First-principles data

Formula, Space group, System, Functional, Remark, Result, experiment
FeCoNi2, P4mm, -, DFT-PBEsol, -, formation energy 0.0 eV/atom, -
FeAu7, I4/mmm, -, WC, -, density of states within about 0.4 eV of the Fermi level 0.681 states/eV per atom; largest spin moment on one atom 3.214 μB, -
MgO, -, -, DFT-PBE, -, bulk modulus 153 GPa, bulk modulus 162 GPa (halite)
NaZnSb, P4/nmm, -, DFT-r2SCAN, -, lattice constant a 4.421 Å; lattice constant c 7.424 Å; density 4.810 g/cm³; mean distance to the nearest neighbour 2.916 Å; shortest distance between two atoms 2.762 Å, "a = 4.42, c = 7.478 Å (tetragonal PbClF (Cu2Sb) type, single crystal, 173 K, single-crystal X-ray diffraction)"
zinc-blende SiC(110) surface, -, H-capped slab of thickness 13.9 Å, HSE06@PBE, -, calculated band gap 2.6 eV, bulk SiC (F-43m): band gap 2.3 eV
In5NAs4, R3m, -, PET-MAD-S 1.6 (machine-learned potential), -, volume 26 Å³/atom, -
MgGeN2(11-20) surface, P3m1, thickness t = 16.0 Å, DFT-PBEsol, -, surface energy 1.1 J/m2, -
IrNi3GeSi3, Pm, "Ga substituting for Si (next to 2 Ge, 1 Ir and 5 Ni), 1 in 12", DFT-r2SCAN, -, density of states within about 0.4 eV of the Fermi level 0.267 states/eV per atom, -
Hg2PI, R3m, "two-dimensional structure, 1L", PET-OMat-S (machine-learned potential), doubtful: it includes the strain energy of another functional's geometry, formation energy -0.1 eV/atom, -
NaCl-type LiH(110) surface, -, thickness t = 8.5 Å, DFT-PBE, -, surface energy 0.7 J/m2, -
LiFeSSe, P3m1, -, DFT (LDA), -, lattice constant a 3.509 Å; lattice constant c 6.405 Å; density 4.226 g/cm³; mean distance to the nearest neighbour 2.183 Å; shortest distance between two atoms 2.079 Å, -
InGaS3, Cc, -, HSE06@PBE, -, calculated band gap 2.3 eV, InGaS3 (P61): band gap 2.73 eV (imaging spectroscopic ellipsometry)
Sc6InGa2N9, P-31m, -, DFT (LDA), doubtful, hole mass (harmonic mean over directions) 0.538 m_e, -
Cs3RbH4, Pm-3m, -, DFT-PBEsol, -, hole mass (harmonic mean over directions) 0.569 m_e; shear modulus (Hill average) 7.76 GPa; Young's modulus (Hill average) 18.75 GPa; highest zone-centre vibration of the computed cell 523.1 cm⁻¹; energy of mixing from RbH and CsH in the Fm-3m structure 7.870 meV/atom; Poisson's ratio (Hill average) 0.208, -
AuCu2(11-20) surface, P-3m1, thickness t = 5.4 Å, DFT-PBE, -, surface energy 1.2 J/m2, -
Ni2GaAl2, P3m1, -, DFT (LDA), -, lowest optical phonon at the zone centre (negative if imaginary) 159.0 cm⁻¹, -
Mn3Co3AsSbP, P-6, -, DFT-r2SCAN, -, density of states within about 0.4 eV of the Fermi level 0.528 states/eV per atom; spin polarisation near the Fermi level -6.22 %; largest spin moment on one atom 3.436 μB, -
NiWO4, P2/c, "(001) surface, 9.8 Å film", PBE+U, -, largest spin moment on one atom 1.726 μB, -
BaCuCoAs2, I-4m2, -, PET-OMat-S (machine-learned potential), -, shear modulus (Hill average) 27.79 GPa; Young's modulus (Hill average) 71.93 GPa; elastic constant C11 115.4 GPa; elastic constant C12 24.92 GPa; elastic constant C13 46.96 GPa; elastic constant C33 65.29 GPa, -
diamond-cubic Ge, Fd-3m, "(111) surface, 10.0 Å film, hydrogen-capped", DFT-PBEsol, -, calculated smallest direct gap 0.278 eV, -
In2AsBi, P4mm, -, r²SCAN+D3(BJ), -, lattice constant a 4.669 Å; lattice constant c 5.064 Å; density 7.726 g/cm³; mean distance to the nearest neighbour 2.870 Å; mean spacing of the layers 5.064 Å, -
β-GaSe, P63/mmc, "two-dimensional structure, 1L", MS2, -, ionization potential 6.1 eV, GaSe (P-6m2): ionisation energy 5.4 eV (ultraviolet photoemission in ultrahigh vacuum)
TaWS2Se2, P3m1, "Br_Se (next to 3 W), substituted fraction x = 1/8", PBE+D3(BJ), -, lattice constant a 3.285 Å; lattice constant c 12.23 Å; mean distance from the doped site to its 3 nearest neighbours 2.601 Å; change in volume per atom -1.309 %, -
tetragonal PdO, P42/mmc, "Pd_i^{×}, Pd-rich environment, 32 atoms per supercell", MACE-MPA-0 (machine-learned potential), -, formation energy 2.1 eV, -
ReMoP2As2, P1, -, DFT-PBEsol, -, lattice constant a 3.106 Å; lattice constant b 5.231 Å; lattice constant c 5.910 Å; density 8.858 g/cm³; mean distance to the nearest neighbour 2.355 Å; mean distance from Re to its 7 nearest neighbours 2.512 Å, -
α-quartz SiO2, P3121, "V_Si^{×}, 27-atom supercell", PBEsol+D3, -, net spin moment of the cell 4 μB; largest spin moment on one atom 0.614 μB, -
Hf2Zr3Pb, P-6m2, "Ti_Zr (next to 6 Hf and 6 Zr), doped with 8.33% titanium", DFT-PBEsol, -, lattice constant a 3.224 Å; lattice constant c 14.97 Å; mean distance from the doped site to its 12 nearest neighbours 3.145 Å; change in volume per atom -0.945 %, -
BiSbSe2Te, R3m, "two-dimensional structure, 1L", RPBE+D3, -, cleavage energy 0.3 J/m2, -
Mg2Cd2SeTe3, Pmmm, "V_Se^{×}, 32-atom cell, chemical potentials of the pure elements", DFT-PBEsol, -, formation energy 2.2 eV, -
SrCaF4, R-3m, "In substituting for Ca, under -1.5% of biaxial strain in the (0001) plane ({111} on the underlying cubic axes), 1 in 4", PBE0@PBE, -, calculated widest gap near the Fermi level 5.074 eV; calculated gap between filled and empty levels 1.877 eV; net spin moment of the cell 0.986 μB; largest spin moment on one atom 0.340 μB, -
Cu(001) surface, -, thickness t = 10.7 Å, DFT-PBEsol, -, work function 4.7 eV, "work function 4.59 eV (fcc, single crystal, (001) face)"
RuB2(100) surface, Pmmn, thickness t = 4.3 Å, DFT-r2SCAN, -, work function 4.9 eV, -